Calculated properties

formula  symmetry  case  measured  method  remark  result
WPtGe  P-62m  -  -  DFT-LDA  -  density of states N(E) averaged over approximately E$_{F}$ ± 0.2 eV 0.698 states/eV per atom
NiPd$_{2}$HfSi$_{4}$  Pm  -  -  r²SCAN  -  mean atomic volume 15.0 A^3/atom
ReMo$_{3}$S$_{8}$  Pmm2  +0.8% biaxial strain in the (010) plane  -  rev-vdW-DF2  -  density of states N(E) averaged over approximately E$_{F}$ ± 0.4 eV 0.279 states/eV per atom; ΔE vs. the undeformed cell 1.447 meV per atom; direction-averaged in-plane stress σ$_{ip}$ (positive for tension) 1.733 GPa
PbSi$_{5}$C$_{6}$  P3m1  -  -  r²SCAN  doubtful: it includes the strain energy of another functional's geometry  formation energy from the elements 0.09 eV/atom
Mo4S3Se5  Pm  -  -  PBE+D3(BJ)  -  d$_{min}$(S–first shell) 2.396 angstrom; longest center-to-vertex distance in the S coordination polyhedron 2.404 angstrom
Al$_{3}$Pd$_{2}$La  P6/mmm  -  -  MACE-MPA-0 (machine-learned potential)  -  formation energy from the elements -0.84 eV/atom
Sn$_{2}$CuAg$_{5}$  Pmm2  -2% biaxial strain in the (100) plane  -  PET-OMAD-S (machine-learned potential)  -  mean atomic volume 17.1 A^3/atom
cubic ZrPbO$_{3}$  Pm$\bar{3}$m  -  -  GGA-PBE  -  computed band gap 2.34 eV
VTa$_{2}$C$_{3}$  Immm  +0.75% biaxial strain in the (100) plane  -  rev-vdW-DF2  -  computed band gap 0.00 eV
O3-RhNaO$_{2}$  R$\bar{3}$m  +3% biaxial strain in the (0001) plane  unstrained RhNaO2 (R-3m): volume = 10.75 Å³/atom (diffraction)  MACE-MPA-0+D3(BJ) (machine-learned potential)  -  mean atomic volume 11.3 A^3/atom
zinc-blende NbN  F-43m  -  NbN (NaCl type, Fm-3m): density = 8.4 g/cm³  GGA-PBEsol  -  crystal density 6.756 g/cm^3; average nearest-neighbour interatomic distance 2.044 angstrom; lattice parameter a 4.719 angstrom; Nb-site bond length averaged over the 4 nearest neighbours 2.044 angstrom
SnCs$_{2}$BrI$_{5}$  I4mm  +1.2% biaxial strain in the (001) plane  SnCs2BrI5 (alloy, Fm-3m): band gap = 1.38 eV (film, optical absorption edge)  GGA-PBE  -  computed E$_{g}$^dir 0.200 eV
Tl2PbSnIBr5  Pmmm  -  -  GGA-PBEsol  -  crystal density 5.320 g/cm^3; average nearest-neighbour interatomic distance 3.089 angstrom; lattice parameter a 5.724 angstrom; b 6.000 angstrom; c lattice constant 11.46 angstrom; Tl-site bond length averaged over the 12 nearest neighbours 4.117 angstrom
In$_{2}$TeSe  -  sheet, -1% uniaxial strain in its plane, at right angles to a shortest lattice vector  -  GGA-PBEsol  -  lowest zone-centre optic mode frequency (negative when imaginary) 33.36 1/cm
W2MoO9  Cmmm  +2% biaxial strain in the (001) plane  -  GGA-PBEsol  -  longest center-to-vertex distance in the W coordination polyhedron 1.936 angstrom; lattice strain perpendicular to the (001) planes -0.223 %
Nb$_{2}$TiZrN$_{4}$  R3m  +2% biaxial strain in the (0001) plane  -  r²SCAN  -  lattice strain perpendicular to the (0001) planes -1.757 %
wurtzite GaAs  P6$_{3}$mc  -2.4% uniaxial strain along [1-100]  GaAs (P63mc): highest zone-centre phonon = 267 cm⁻¹ (nanostructure, Raman scattering at room temperature)  GGA-PBEsol  without LO-TO splitting  highest-frequency Γ mode without LO–TO splitting 274 1/cm
AlOsBa$_{2}$Se$_{6}$  Fm$\bar{3}$m  -  -  r²SCAN  -  density of states N(E) averaged over approximately E$_{F}$ ± 0.2 eV 0.989 states/eV per atom; G$_{Hill}$ 23.84 GPa; VRH-averaged elastic modulus E 63.90 GPa; elastic constant C$_{11}$ 98.19 GPa; elastic constant C$_{12}$ 50.68 GPa; elastic constant C$_{44}$ 23.90 GPa
spinel Hf$_{3}$N$_{4}$  -  -  Hf3N4 (I-43d): volume = 10.75 Å³/atom (diffraction)  GGA-PBEsol  -  mean atomic volume 13.0 A^3/atom
GaIn$_{2}$NAs$_{2}$  Imm2  +2.4% biaxial strain in the (010) plane  -  DFT-LDA  -  mean atomic volume 21.7 A^3/atom
Sn$_{3}$Fe$_{13}$  Pm$\bar{3}$m  -  -  WC  -  magnetization M 1.82 Bohr magnetons per atom
CrTiCa$_{2}$O$_{6}$  P4/mmm  -  -  PET-OMat-S (machine-learned potential)  without LO-TO splitting  highest-frequency Γ mode without LO–TO splitting 691 1/cm
β-quartz SiO$_{2}$  -  -  -  BLYP+D3(BJ)  -  structural energy difference relative to the P1 form -81.46 meV per atom
SnSi$_{3}$  P$\bar{4}$m2  -  -  GGA-PBEsol  without LO-TO splitting  highest-frequency Γ mode without LO–TO splitting 454 1/cm
VO$_{2}$  I4/mmm  -1% biaxial strain in the (100) plane  unstrained VO2 (P21/c): volume = 9.84 Å³/atom (diffraction)  GGA-PBEsol  -  mean atomic volume 23.0 A^3/atom
cubic CdSe  F$\bar{4}$3m  +2% biaxial strain in the (001) plane  unstrained CdSe (zincblende, F-43m): zone-centre TO phonon = 169 cm⁻¹ (300 K)  bond-order (force field)  without LO-TO splitting  highest-frequency Γ mode without LO–TO splitting 222 1/cm
Ga$_{3}$Mg  Pm$\bar{3}$m  on the lattice of LuGa3  -  BLYP  -  bulk modulus K 38 GPa
TiWSi4  Amm2  -2.4% uniaxial strain along [001]  -  r²SCAN  -  longest center-to-vertex distance in the Ti coordination polyhedron 2.664 angstrom; avg. transverse strain ε$_{T}$ 0.627 %
Ni$_{3}$Pd$_{3}$FeMn  Amm2  -0.75% uniaxial strain along [010]  -  GGA-PBE  -  longest center-to-vertex distance in the Mn coordination polyhedron 2.705 angstrom; avg. transverse strain ε$_{T}$ 0.279 %
Zr2NiAuIn  Cmmm  -  -  GGA-PBE  -  computed band gap 0.00 eV
wurtzite GaP  P6$_{3}$mc  -1.5% biaxial strain in the (0001) plane  -  PET-MAD-S 1.6 (machine-learned potential)  -  ΔE vs. the undeformed cell 5.656 meV per atom; direction-averaged in-plane stress σ$_{ip}$ (positive for tension) -3.069 GPa
cobalt blue (Al$_{2}$CoO$_{4}$)  -  -  ordered moment = 1.9 μB (spinel, for Co, collinear, along [001])  WC  not the ground state  maximum spin magnetic moment on a single atom 2.571 μ_B